compound & symmetry & system & method & remark & result & lab value \\
\hline
Sr2FeAsO6 & I4/m & spins ferromagnetic & PBEsol+SOC & - & largest spin moment on one atom 3.906 μB; largest orbital moment on one atom, in size 0.020 μB & - \\
cubic HfMnIrGe & No. 216 & lattice fixed to that of TiMnIrGe & MS2 & - & largest spin moment on one atom 0.000 μB & - \\
tetragonal RbMnSb & No. 129 & - & LMBJ & - & largest spin moment on one atom 3.859 μB & ordered moment 4.22 μB (for Mn, at 9.9 K, by neutron diffraction) \\
tetragonal Mg4MnSe4Te & No. 82 & - & r²SCANh & - & largest spin moment on one atom 4.490 μB & - \\
rhombohedral NdMgPO & No. 166 & biaxially strained by +1.6% in the (11-20) plane, cell otherwise fixed & DFT-PBEsol & - & largest spin moment on one atom 2.855 μB; energy relative to the unstrained cell 5.021 meV/atom; mean in-plane stress, positive in tension 2.838 GPa & - \\
monoclinic Ca2RhZnO6 & No. 12 & external pressure of 10 GPa & MGGAC & - & largest spin moment on one atom 1.528 μB & - \\
orthorhombic USSe & No. 62 & +1.5% uniaxial deformation along [100] & DFT-HSE06 & - & largest spin moment on one atom 1.914 μB & - \\
MnAs2O6 & P-31m & spins 120° spiral & AM05+U & - & largest spin moment on one atom 4.666 μB; energy relative to the parallel start -3.509 meV per Mn atom & - \\
monoclinic MgCrF5 & No. 15 & up-up-down-down spin configuration & DFT-HSE06 & - & largest spin moment on one atom 2.851 μB; energy relative to the parallel start 0.143 meV per Cr atom & - \\
trigonal Ba2CoZnO2S2 & No. 156 & - & B3PW91 & - & largest spin moment on one atom 2.571 μB; median energy of the optical transitions 9.515 eV & - \\
CrAsSiO & Pmmn & spins 90° spiral & DFT-HSE06 & - & largest spin moment on one atom 3.556 μB & - \\
CrIr5 & Cmmm & spins 120° spiral & WC & - & largest spin moment on one atom 0.511 μB & - \\
cubic MgMnF6 & No. 225 & up-up-down-down spin configuration & DFT-HSE06 & - & largest spin moment on one atom 2.830 μB & - \\
trigonal CuGeF6 & No. 163 & - & DFT-r2SCAN & - & largest spin moment on one atom 0.823 μB & - \\
monoclinic La2NiGaO6 & No. 12 & alternating spin-up and spin-down (001) planes & DFT-HSE06 & - & largest spin moment on one atom 0.927 μB & - \\
monoclinic Fe2InGa3Se8 & No. 5 & in the ferromagnetic phase & HSEsol & - & largest spin moment on one atom 3.480 μB & - \\
trigonal BaSrCo4O8 & No. 147 & - & DFT-PBEsol & - & largest spin moment on one atom 2.041 μB & - \\
monoclinic Mg2Mn2S3Te & No. 8 & up-up-down spin configuration & PBE0 & - & largest spin moment on one atom 4.472 μB; energy relative to the parallel start -78.88 meV per Mn atom & - \\
orthorhombic AgMnTiS4 & No. 74 & - & HISS & - & largest spin moment on one atom 3.905 μB & - \\
monoclinic Cu4Ni2SiGeO10 & No. 8 & +0.75% uniaxial deformation along [001] & DFT-r2SCAN & - & largest spin moment on one atom 1.696 μB; energy relative to the unstrained cell 0.416 meV/atom; uniaxial stress, positive in tension 1.559 GPa & - \\
β-MnO2 & - & - & MS2 & - & largest spin moment on one atom 2.576 μB & ordered moment 2.34 μB (for Mn) \\
monoclinic Ti5Te6Se2 & No. 12 & lattice fixed to that of Hf5Te6Se2 & DFT-HSE06 & doubtful & largest spin moment on one atom 0.762 μB & - \\
monoclinic VSn3S3Se5 & No. 6 & - & DFT-HSE06 & - & largest spin moment on one atom 1.196 μB & - \\
wolframite NiWO4 & - & ↑↓↑↓ spin order & DFT-r2SCAN & - & largest spin moment on one atom 1.637 μB; energy relative to the parallel start -5.483 meV per Ni atom & NiWO4 (P2/c): ordered moment 2.25 μB (single crystal, for Ni, single-crystal neutron diffraction) \\